Calculated properties

cesium thallium fluoride (Cs$_{3}$TlF$_{4}$) in R3m / r2SCAN / ε$_{s}$: 7.8
La$_{2}$In$_{2}$Se$_{5}$S in Cm / r2SCAN+D3(BJ) / average volume per atom: 30.1 Å³ per atom
PtMn in P4/mmm, -1.6% uniaxial strain along [001] / rev-vdW-DF2 (remark: doubtful: the run may have ended in a false, metastable or unconverged electronic or spin state) / D(E) averaged from about 0.4 eV below to about 0.4 eV above E$_{F}$: 0.558 states/eV per atom / largest local spin magnetic moment μ$_{spin}$: 3.611 μB; vs experiment: unstrained PtMn (P4/mmm): ordered moment 4.3 μB (for Mn, neutron diffraction)
CdZn$_{4}$S$_{3}$Te$_{2}$ in R3m / vdW-DF-C09 (remark: doubtful: it includes the strain energy of another functional's geometry) / heat of formation: -0.60 eV atom⁻¹
PbGeSi$_{2}$O$_{8}$ in Immm / PET-OMat-S (machine-learned potential) / Hill shear modulus: 85.55 GPa / Young's modulus E in the Hill approximation: 224.7 GPa / Voigt-Reuss-Hill Poisson ratio ν$_{VRH}$: 0.314 / longitudinal wave velocity of the polycrystalline aggregate: 7.012 km/s / S-wave velocity of the polycrystalline material: 3.655 km/s / Debye temperature Θ$_{D}$ from the average sound velocity: 564.6 K
RbAgSe in P4/nmm / PET-MAD-S 1.6 (machine-learned potential) / max. Γ phonon freq. (computed cell): 137.5 cm^-1
intermetallic ScTaAl$_{4}$ in F-43m / PET-OMat-S (machine-learned potential) / compression modulus: 116 GPa
cubic Heusler Mn$_{3}$Ga / LDA (remark: not the ground state; doubtful) / D(E) averaged from about 0.2 eV below to about 0.2 eV above E$_{F}$: 1.159 states/eV per atom / mean Fermi velocity ⟨v$_{F}$⟩: 1.661 10⁵ m/s / spin polarisation in the vicinity of the Fermi level: 81.95 % / largest local spin magnetic moment μ$_{spin}$: 1.974 μB; vs experiment: Mn3Ga (I4/mmm): ordered moment 2 μB (powder, for Mn, neutron diffraction)
intermetallic TaCu$_{2}$ in P6/mmm / PBEsol / compression modulus: 195 GPa
ZrNiCuAl in F-43m, -0.75% biaxial strain in the (001) plane / MACE-MPA-0 (machine-learned potential) / average volume per atom: 14.7 Å³ per atom
SbAsN$_{6}$ in R3, +1.5% axial strain in the [11-20] direction / r2SCAN / frequency of the lowest Γ-point optical mode (negative values denote imaginary frequencies): 129.0 cm^-1
La$_{2}$Ag$_{2}$SiGa in P3m1 / HSE06 / D(E) averaged from about 0.2 eV below to about 0.2 eV above E$_{F}$: 0.540 states/eV per atom